Simulation summary

We ran DFT-PBEsol on monoclinic RuPtNi₂Si₄ (#6) and found that its average volume per atom is 13 A^3/atom.
When SnGeSi2O8 (P1) is calculated with PBE+D3(BJ), the average volume per atom is 15 A^3/atom.
We ran SevenNet-l3i5 (machine-learned potential) on orthorhombic Sc₄InN₅ (#71) and found that its average volume per atom is 12 A^3/atom.
We ran DFT-PBE on monoclinic BaMg₂N₂ (#10) and found that its average volume per atom is 18 A^3/atom.
We ran PET-OMAD-S (machine-learned potential) on orthorhombic WMoSi₄ (#67) and found that its average volume per atom is 13 A^3/atom.
We ran MACE-MPA-0 (machine-learned potential) on tetragonal Th₂SiGeO₈ (#119) and found that its average volume per atom is 14 A^3/atom.
When trigonal ScGe₂SbSe₅ (#156) is calculated with rev-vdW-DF2, the average volume per atom is 25 A^3/atom.
We ran DFT-PBE on monoclinic SnSiGe₂S₈ (#5) and found that its average volume per atom is 26 A^3/atom.
Experiment gives LiNbO3 (R3c) a volume of 10.62 Å³/atom (diffraction). When ferroelectric LiNbO₃ (#161) is calculated with RPBE, the average volume per atom is 11 A^3/atom.
When rhombohedral GeCSi₆ (#146) is calculated with PET-MAD-S 1.6 (machine-learned potential), the average volume per atom is 16 A^3/atom.
We ran DFT-PBE on LaSn4 (Cmcm) and found that its average volume per atom is 29 A^3/atom.
We ran DFT-PBEsol on RhAl3 (Pm-3m) and found that its average volume per atom is 14 A^3/atom.
When PtAuSnGe7 (P1) is calculated with DFT-PBEsol, the average volume per atom is 19 A^3/atom.
We ran CHGNet 0.3.0+D3(BJ) (machine-learned potential) on 1T-HfSe2 (P-3m1) and found that its average volume per atom is 24 A^3/atom.
In experiments on HgS (F-43m), the volume is 25.05 Å³/atom (diffraction). When beta-HgS (#216) is calculated with DFT (r2SCAN), the average volume per atom is 26 A^3/atom.
As measured, PbF4 (I4/mmm) has a volume of 14.48 Å³/atom (diffraction). When PbF4 (I4/mmm) is calculated with PET-OMAD-S+D3(BJ) (machine-learned potential), the average volume per atom is 15 A^3/atom.
When monoclinic WMoS₂Se₂ (#6) is calculated with PBE+D3(BJ), the average volume per atom is 18 A^3/atom.
In experiments on MoP (P-6m2), the volume is 14.35 Å³/atom (diffraction). When hexagonal MoP is calculated with PET-OMAD-S (machine-learned potential), the average volume per atom is 14 A^3/atom.
We ran rigid-ion Morse (force field) on orthorhombic TiSi₃O₈ (#21) (remark: doubtful: it relaxed to a cell whose proportions differ from the given one's by over 8%) and found that its average volume per atom is 10 A^3/atom.
When D022 TiAl₃ is calculated with DFT-PBEsol, the average volume per atom is 16 A^3/atom.
In experiments on Lu2O3 (I213), the volume is 13.94 Å³/atom (diffraction). When Lu2O3 (R-3c) is calculated with DFT-PBEsol, the average volume per atom is 13 A^3/atom.
We ran SevenNet-l3i5 (machine-learned potential) on MnVO4 (Cmmm) and found that its average volume per atom is 10 A^3/atom.
Experiment gives TiPt3 (Pm-3m) a volume of 14.80 Å³/atom (diffraction). When Cu3Au-type TiPt₃ is calculated with MEAM (force field), the average volume per atom is 15 A^3/atom.
We ran PET-OMat-S (machine-learned potential) on In3Ga2Al3P8 (Cm) and found that its average volume per atom is 23 A^3/atom.